Simulation summary

| crystal | space group | case | functional | remark | result | experiment |
|---|---|---|---|---|---|---|
| rock salt calcium sulfide | - | 0.5 GPa | GW (G0W0@PBE) | - | calculated smallest direct gap 5.091 eV | CaS (NaCl type, Fm-3m) at ambient pressure: smallest direct gap = 5.34 eV (single crystal, 2 K, direct gap at X point) |
| B1 hafnium nitride | - | - | r2SCAN | - | elastic constant C44 127.0 GPa; Poisson's ratio (Hill average) 0.259; longitudinal speed of sound in a polycrystal 6.090 km/s; transverse speed of sound in a polycrystal 3.475 km/s; elastic Debye temperature 509.8 K | C44 = 150 GPa (rock salt), Poisson's ratio = 0.28 (sound velocity), Debye temperature = 421 K (calorimetric) |
| trigonal Y₂GaN₃ | P3m1 | in the In₂GaN₃ lattice | AM05 | - | hole mass (harmonic mean over directions) 2.221 m_e | - |
| cubic MnAuNiGe | F-43m | - | MACE-MPA-0 (machine-learned potential) | - | volume 15 Å³/atom | - |
| orthorhombic InGaP₂ | Pmn2₁ | -2.25% equibiaxial strain in (001), other strain components zero | r2SCAN | - | static dielectric constant 12 | - |
| WMoS4 | - | sheet, +0.5% biaxial strain in its plane | MACE-MPA-0+D3(BJ) (machine-learned potential) | - | energy relative to the unstrained cell 0.882 meV/atom; mean in-plane stress, positive in tension 0.964 N/m | - |
| orthorhombic NbMoSi₄ | Cmme | - | LDA | - | density of states within about 0.4 eV of the Fermi level 0.279 states/eV per atom | - |
| orthorhombic Hf₃TiO₈ | Amm2 | - | r2SCAN | doubtful | electron effective mass 2.62 m_e | - |
| orthorhombic Sc₂AlInN₄ | Pmm2 | - | PBEsol | - | longest distance from N to its first shell of neighbours 2.333 Å | - |
| trigonal SnSi₇C₈ | P3m1 | - | PBE | - | calculated smallest direct gap 2.430 eV | - |
| trigonal HfSSe | P3m1 | - | PBE+D3(BJ) | - | volume 23 Å³/atom | - |
| orthorhombic SrLuCuS₃ | Cmcm | - | r²SCAN+rVV10 | - | electron effective mass 0.58 m_e | - |